Crystal; Space group; System; Functional; Calculated band gap [eV]; experimental value
BaIBr; F-43m; -; rVV10; 3.79; BaIBr (Pnma): optical gap = 5.3 eV (78 K)
TiTaHfRu3; P3m1, No. 156; on the lattice of TiTaNbRu3; optB86b-vdW; 0.00; -
InGaSe2; Pmn21; -; CAM-B3LYP; 3.60; -
MoNiAl; Imma, No. 74; -; PBEsol; 0.00; -